DFT results

Task: estimate the PET-OMat-S (machine-learned potential) result for MgZnO2 (R3m) (-1.2% biaxial strain in the (0001) plane).
Answer: volume 12.1 Å³/atom

Q: What does PBEsol give for trigonal PtPd2 (P-3m1, No. 164)?
A: The volume is 14.7 Å³/atom.

Task: estimate the SevenNet-0+D3(BJ) (machine-learned potential) result for triclinic Li3AlAs2Mo2O14 (P-1, No. 2) (ε_[001] = -2.4%, uniaxial).
Answer: volume 11.1 Å³/atom
Experimentally, unstrained Li3AlAs2Mo2O14 (P-1) has a volume of 11.31 Å³/atom (298 K, diffraction).

Q: What does PBEsol give for tetragonal CsKCdSe2 (P-4m2, No. 115)?
A: The volume is 34.2 Å³/atom.

Q: What does PET-OMAD-S (machine-learned potential) give for cubic Cs3Sb ((110) plane strained biaxially by +2.4%)?
A: The volume is 47.3 Å³/atom.

Q: What does PBEsol give for rhombohedral ordered Sn2.5Ge0.5C2 (R3m, No. 160) (at 2.5 gigapascals)?
A: The volume is 17.5 Å³/atom.

Q: What does PET-OMat-S (machine-learned potential) give for B20 CoSi (P213, No. 198) ((001) plane strained biaxially by +1%)?
A: The volume is 11.0 Å³/atom.

Q: What does GFN1-xTB (tight binding) give for orthorhombic ordered GaP0.5As0.5 (Pmn21, No. 31) ((001) plane strained biaxially by -1%)?
A: The volume is 23.0 Å³/atom.